Calculated properties

formula  symmetry  system  method  result  experimental value
YGe3  Cmcm  -  HSE  mean atomic volume 21 Å³ per atom  -
HfScGa4  Pmmm  1 + 1 superlattice  GGA-PBEsol  ΔE_f -0.5 eV atom⁻¹  -
CdSe  P6_3/mmc  -  MACE-MPA-0 (machine-learned potential)  mean atomic volume 24 Å³ per atom  CdSe (P63mc): volume = 28.05 Å³/atom (diffraction)
AgGa3AsPSe2  Pm  2 + 2 superlattice  r²SCAN  mean atomic volume 23 Å³ per atom  -